Crystal & Space group & Case & Method & Remark & Result & expt. \\
\hline
NbCr & Pm-3m & neutral Nb vacancy, 32-atom cell, Cr-rich & r²SCAN & - & formation energy E$_f$ 5.23 eV & - \\
(1 1 0) Heusler ScPd$_2$Al surface & - & 4.5 Å thick film & HSE & doubtful: it includes the strain energy of another functional's geometry & surface energy per unit area 1.27 J/m^2 & - \\
L12 Ni$_3$Fe & - & zinc incorporated on the iron sublattice, 1 of 8 replaced & r²SCAN & - & a-axis length 3.515 angstrom; average nearest-neighbor distance at the 12-coordinate dopant site 2.508 angstrom; relative change in mean atomic volume 0.113 % & - \\
Mg$_2$Pt$_3$Ga$_2$ & #166 & - & r²SCAN & - & a-axis length 4.322 angstrom; unit-cell parameter c 21.30 angstrom & - \\
Zr$_4$CoPt & #124 & - & LDA & doubtful: it includes the strain energy of another functional's geometry & ΔE$_f$ -0.54 eV/atom & - \\
Sc$_4$Pt$_2$PdAg & #166 & neutral platinum on the palladium site, supercell of 32 atoms & r²SCAN+rVV10 & - & electronic density of states near the Fermi level (within about 0.4 eV) 0.630 states/eV per atom & - \\
LaCeCoNiN & #74 & - & r²SCAN & doubtful & mean atomic volume 18.5 Å3/atom & - \\
SrPdIn & #62 & - & SOGGA11 & - & electronic density of states near the Fermi level (within about 0.4 eV) 0.530 states/eV per atom & - \\
Ta4CdRh11 & Ama2 & far pair & r²SCAN+SOC & - & electronic density of states near the Fermi level (within about 0.4 eV) 0.549 states/eV per atom & - \\
KFe$_2$Se$_3$ & #63 & - & GGA-PBEsol & - & a-axis length 8.758 angstrom; cell parameter along the b axis 11.24 angstrom; unit-cell parameter c 5.284 angstrom; ρ 4.952 g cm⁻³; average nearest-neighbour interatomic distance 2.411 angstrom; minimum nearest-neighbour distance 2.227 angstrom & a = 9.3, b = 11.41, c = 5.6 Å (5 K, time-of-flight neutron powder diffraction, on the paper's own axes) \\
Yb5Cu2Cd & I4/mcm & neutral Cd vacancy, 32-atom cell & HSE & doubtful & electronic density of states near the Fermi level (within about 0.4 eV) 0.523 states/eV per atom & - \\
Ag$_2$HgGeS$_3$Se & #8 & indium incorporated on the mercury sublattice, 1 of 4 replaced & MS-PBEl & doubtful: it includes the strain energy of another functional's geometry & substitution energy E$_{sub}$ -0.31 eV & - \\
Y$_4$RuIr & #15 & neutral ruthenium monovacancy, 24-atom supercell, referenced to the pure elements & BEEF-vdW & doubtful: it includes the strain energy of another functional's geometry & formation energy E$_f$ 1.84 eV & - \\
L12 TaRh$_3$ & - & - & optB88-vdW & - & electronic density of states near the Fermi level (within about 0.4 eV) 0.602 states/eV per atom & - \\
(0 1 0) K$_2$Li$_2$ThS$_4$ surface & #12 & 4.1 Å thick film & HSE & - & surface energy per unit area 0.43 J/m^2 & - \\
BaSr$_2$Te$_3$ & #15 & - & GAM & - & mean atomic volume 42.1 Å3/atom & - \\